DFT results

CaTa$_{3}$Ru$_{4}$ (#229)
functional: r²SCAN
bulk modulus K: 226 GPa

TmLu3Al8 (R3m)
functional: r²SCAN
bulk modulus K: 91 GPa

Sr$_{4}$GdSn$_{11}$O$_{16}$ (#1)
functional: r²SCAN
mean atomic volume: 19 Å3/atom

LuThSi2 (C2/c), (001) surface
functional: r²SCAN
remark: on (001), next to Lu and Th, at a higher saddle than the lowest, with the bond at 1.31 Å
TS energy for N$_{2}$ bond scission calculated with the r2SCAN meta-GGA: -0.11 eV

Mg2SnIrSbO8 (C2)
functional: HSE06
mean atomic volume: 12 Å3/atom

Hf$_{2}$TiSnO$_{8}$ (#3)
functional: r²SCAN
energy gain upon hole self-trapping: 0.70 eV
energy of the self-trapped hole level above the valence band maximum: 1.93 eV

Sn$_{3}$I$_{4}$Br$_{2}$ (#43)
functional: r²SCAN
modulus of rigidity: 3 GPa
Young modulus: 7 GPa

LuHfTiRu3 (P3m1)
functional: r²SCAN
total magnetic moment per atom: 0.0 μ_B/atom

Fe$_{3}$AlSi$_{2}$ (#123)
functional: r²SCAN
mean atomic volume: 11 Å3/atom

Pb$_{2}$TiO$_{4}$ (#135)
functional: vdW-DF3-opt2
heat of formation: -2.1 eV/atom

MnTi$_{3}$O$_{6}$ (#141)
functional: r²SCAN
remark: the magnetic order is undecided
total magnetic moment per atom: 0.0 μ_B/atom

Hf$_{12}$Re$_{5}$Os$_{4}$Ag$_{5}$ (#65), (100)-oriented surface, slab: large
functional: BEEF-vdW, on RPBE's structures
adsorption energy ΔE$_{ads}$ of CO calculated with the BEEF-vdW functional: -0.31 eV

monoclinic ZrMo$_{2}$O$_{8}$ (#15)
functional: HSE06
calculated smallest direct band-gap energy E$_{g}$,dir: 4.13 eV
calculated E$_{g}$ (with SOC): 4.06 eV

Mg$_{7}$Ga$_{8}$SnSe$_{12}$S$_{8}$ (#7)
functional: HSE06+D3
total magnetic moment per atom: 0.0 μ_B/atom

V$_{5}$W$_{3}$Re$_{10}$Al$_{2}$ (#139), (118)-oriented surface
functional: r²SCAN
E$_{surf}$: 3.5 J/m^2

Ta$_{2}$NbC$_{3}$ (#194)
functional: r²SCAN
modulus of rigidity: 191 GPa
Young modulus: 480 GPa

CsFeTi2O6 (Immm)
functional: r2SCAN+U
heat of formation: -2.7 eV/atom

Cs$_{2}$NiSb$_{2}$ (#63)
functional: r²SCAN
density: 4.96 g cm⁻³
energy above the lowest-energy combination of other phases: 26 meV/atom
cohesive energy E$_{c}$: 2.69 eV/atom

Pt$_{3}$In$_{5}$ (#129), neutral missing platinum atom (v$_{Pt}$), Pt-rich
functional: r²SCAN
defect formation enthalpy ΔH$_{f}$: 0.5 eV

TaWPt$_{2}$ (#119)
functional: r²SCAN
heat of formation: -0.3 eV/atom

In$_{3}$SeS$_{4}$ (#8)
functional: r2SCAN+rVV10
density: 4.61 g cm⁻³
cohesive energy E$_{c}$: 3.49 eV/atom
D(E$_{F}$): 0.159 per eV per atom

La$_{4}$YON$_{4}$ (#8), (201)-oriented surface
functional: r2SCAN+rVV10
E$_{surf}$: 1.1 J/m^2

CaAl$_{2}$S$_{4}$ (#97)
functional: r2SCAN+U, at the ground state's structure
estimated energy of the trivalent cerium 5d state below the bottom of the conduction band: 1.62 eV

SnNF (P-3m1)
functional: vdW-DF-cx
mean atomic volume: 17 Å3/atom

Na$_{3}$ScF$_{6}$ (#148)
functional: r2SCAN+rVV10
bulk modulus K: 47 GPa
observed: Na3ScF6 (P21/c): bulk modulus = 46 GPa (single crystal, high-pressure single-crystal X-ray diffraction)

Hg$_{3}$Ga$_{2}$S$_{6}$ (#4)
functional: r²SCAN
total magnetic moment per atom: 0.0 μ_B/atom

Li2Pb3Cl8 (C2/m)
functional: HSEsol
total magnetic moment per atom: 0.0 μ_B/atom

Sb2O3 (P21/c)
functional: r2SCAN+rVV10
heat of formation: -1.4 eV/atom
observed: Sb2O3 (phase not stated): formation enthalpy = -699.2 kJ/mol (298 K)

LiZr$_{2}$Zn$_{3}$ (#166)
functional: r²SCAN
bulk modulus K: 92 GPa

Ta$_{2}$In (#129)
functional: r2SCAN+rVV10
density: 13.63 g cm⁻³
energy above the lowest-energy combination of other phases: 125 meV/atom
cohesive energy E$_{c}$: 6.26 eV/atom
D(E$_{F}$): 1.02 per eV per atom

Sr$_{23}$ThPoTe$_{7}$O$_{48}$ (#2)
functional: r2SCANh
heat of formation: -2.6 eV/atom

KZnAs (#129)
functional: r²SCAN
total magnetic moment per atom: 0.0 μ_B/atom